Sr2MnCoO6 (space group Fm-3m, #225), [110] axis strained uniaxially by -2.4%; SevenNet-l3i5 (machine-learned potential) (remark: doubtful); volume: 12.0 Å³/atom
La4Se3S (space group Pm-3m, #221); rev-vdW-DF2; bulk modulus: 76 GPa
Pb2MgS2Se (space group P-3m1, #164), (0001) in-plane biaxial strain of +3%; LDA (VWN); computed smallest direct gap: 0.518 eV
ReMoO5 (space group Cc); SevenNet-0 (machine-learned potential); volume: 12.1 Å³/atom
gray tin (Sn), (111) in-plane biaxial strain of +1%; MACE-MPA-0 (machine-learned potential); volume: 36.1 Å³/atom; vs experimental value: unstrained Sn (Fd-3m): volume 34.19 Å³/atom (diffraction)
RbNa2FeF5 (space group P4/mbm, #127); PBE+U; lattice constant a: 6.857 Å; lattice constant c: 6.047 Å
CsSr2AsI2 (space group P-6m2, #187); HSE06@PBE; computed band gap: 1.27 eV
Ta7NbC8 (space group C2/m, #12), (001) in-plane biaxial strain of +2%; DFT (PBE); lattice constant a: 21.19 Å; lattice constant b: 3.226 Å; lattice constant c: 5.416 Å; density: 13.12 g/cm³; mean distance to the nearest neighbour: 2.243 Å; shortest distance from Nb to its first shell of neighbours: 2.261 Å
InAlN2 (space group R3m, #160), pressure: 8 GPa; MACE-MPA-0 (machine-learned potential); volume: 12.5 Å³/atom
fluorite HfH2; PET-MAD-S 1.6 (machine-learned potential); volume: 8.7 Å³/atom; vs experimental value: HfH2 (I4/mmm): volume 8.79 Å³/atom (diffraction)
trigonal Se (space group P3221), +0.8% biaxial strain in the (10-10) plane; PBE+D3(BJ); energy relative to the unstrained cell: 0.463 meV/atom; mean in-plane stress, positive in tension: 0.545 GPa
LiCaIn2 (space group F-43m); MACE-MPA-0 (machine-learned potential); formation energy: -0.31 eV/atom
HfZrCN (space group P2/m, #10), [001] axis strained uniaxially by -1.5%; optB86b-vdW; density of states within about 0.2 eV of the Fermi level: 0.253 states/eV per atom; energy relative to the unstrained cell: 4.037 meV/atom; uniaxial stress, positive in tension: -6.653 GPa
NiCuAl2 (space group P4/mmm, #123); DFT-LDA; formation energy: -0.48 eV/atom
CuGaSe2 (space group I4_1/amd, #141); DFT (PBE) (remark: doubtful: it includes the strain energy of another functional's geometry); energy relative to the I-42d structure: 180.2 meV/atom
L12 Ag3Au (space group Pm-3m); r2SCAN meta-GGA (remark: without LO-TO splitting); highest zone-center phonon frequency: 160 cm-1